trigonal In3AuCo (P3m1) / DFT (LDA) / density of states within about 0.2 eV of the Fermi energy 0.321 states/eV per atom
Hg5ZnP2BiAs (Amm2) / LDA (VWN) / theoretical bandgap energy 0.00 eV
tetragonal AlAsO4 (I-4) / DFT-r2SCAN / cell volume per atom 16.3 Å³/atom; vs experiment: AlAsO4 (P3121): volume = 13.63 Å³/atom (293 K, diffraction)
TiAl2 (I4/mmm) / DFT-PBE / density of states within about 0.2 eV of the Fermi energy 0.531 states/eV per atom / average Fermi velocity 4.511 10⁵ m/s / arithmetic mean of the Voigt and Reuss shear moduli 33.66 GPa / isotropic Young's modulus in the Voigt–Reuss–Hill (VRH) scheme 90.85 GPa / ν_VRH 0.349 / longitudinal sound velocity v_l (polycrystalline) 6.478 km/s
CsKO (F-43m), +0.8% biaxial strain in the (111) plane / DFT (LDA) / lattice parameter a 6.596 angstrom / ρ 4.354 g/cc / mean NN distance 2.804 angstrom / smallest first-neighbour distance of oxygen 2.787 angstrom / longest O bond length in the first coordination shell 2.879 angstrom / strain component in the direction normal to (111) -1.532 %
Al5PSb4 (R3m) / PET-OMAD-S (machine-learned potential) / single-crystal elastic constant C44 25.27 GPa
WZ AlAs / r2SCAN+rVV10 (remark: without LO-TO splitting) / highest optical phonon frequency at Γ 370 cm-1; vs experiment: AlAs (zinc blende, F-43m): highest zone-centre phonon = 363 cm⁻¹ (Raman)
monoclinic NbV (P21/m) / vdW-DF / cell volume per atom 16.4 Å³/atom
Au2Bi2PNCl2 (R3m) / vdW-DF-C09 / cell volume per atom 23.0 Å³/atom
SiC (C2/c) / DFT-PBE / ρ 3.035 g/cc / mean NN distance 1.784 angstrom / lattice parameter a 6.433 angstrom / lattice parameter b 6.463 angstrom / unit-cell parameter c 5.270 angstrom / conventional unit-cell parameter β 126.8 degrees; vs experiment: SiC (α, P63mc): density = 3.17 g/cm³ (ceramic, sintered with B and Al additions, about 99% dense)
PtNiTe2 (R3m), -1.6% biaxial strain in the (0001) plane / DFT-PBEsol / density of states within about 0.2 eV of the Fermi energy 0.488 states/eV per atom / average Fermi velocity 7.160 10⁵ m/s / strain-induced change in total energy 4.960 meV atom⁻¹ / mean in-plane stress σ_∥ (positive = tensile) -2.445 GPa
rhombohedral NiO (R-3m), uniaxial [11-20] strain of -2% / PET-OMat-S (machine-learned potential) / cell volume per atom 9.3 Å³/atom; vs experiment: unstrained NiO (Fm-3m): volume = 9.11 Å³/atom (diffraction)
monoclinic Re2N3F3 (C2), uniaxial [001] strain of +0.75% / DFT-PBEsol / strain-induced change in total energy 0.222 meV atom⁻¹ / tension-positive uniaxial stress 0.997 GPa
L12 Rh3V, uniaxial [001] strain of +1.6% / DFT (LDA) / cell volume per atom 13.1 Å³/atom; vs experiment: unstrained Rh3V (Pm-3m): volume = 13.55 Å³/atom (diffraction)
Hf2Si3C4Ge (R3m), +3% biaxial strain in the (0001) plane, other dimensions held / DFT-PBE / density of states within about 0.2 eV of the Fermi energy 0.169 states/eV per atom
rocksalt GaN / DFT-r2SCAN / hole effective mass (harmonic mean over directions) 0.646 m₀; vs experiment: GaN (wurtzite, P63mc): hole mass = 0.8 m_e (approximate)
orthorhombic PdAg2O2 (Immm) / DFT-r2SCAN / cell volume per atom 13.6 Å³/atom; vs experiment: volume = 13.56 Å³/atom (diffraction)
stannite-type SnCdCu2Te4, (001) plane strained biaxially by +1.2% / PET-OMAD-S (machine-learned potential) / cell volume per atom 29.8 Å³/atom
cubic Ni4CdCaO8 (F-43m) / DFT (LDA) / formation energy from the elements -1.38 eV/atom
tetragonal Nb2CuRu (P4/mmm) / PET-OMat-S (machine-learned potential) / arithmetic mean of the Voigt and Reuss shear moduli 55.87 GPa / isotropic Young's modulus in the Voigt–Reuss–Hill (VRH) scheme 152.6 GPa / single-crystal elastic constant C11 255.1 GPa / single-crystal elastic constant C12 146.5 GPa / single-crystal elastic constant C13 173.5 GPa / single-crystal elastic constant C33 207.6 GPa
tetragonal Sn2CSi (P-4m2) / LAK / density of states within about 0.2 eV of the Fermi energy 0.039 states/eV per atom
rocksalt PbTe, uniaxial [001] strain of +0.5% / HSE03 / theoretical bandgap energy 1.09 eV; vs experiment: unstrained PbTe (rock salt, Fm-3m): band gap = 0.19 eV (4 K, earlier experiment)
hexagonal BN (P-6m2) / DFT (LDA) / formation energy from the elements -1.51 eV/atom; vs experiment: BN (phase not stated): formation enthalpy = -60.7 kcal/mol, or -1.32 eV/atom (powder, 298 K, combustion calorimetry)
hexagonal Pd6GeSi2 (P-62m) / MACE-MPA-0 (machine-learned potential) (remark: without LO-TO splitting) / highest optical phonon frequency at Γ 341 cm-1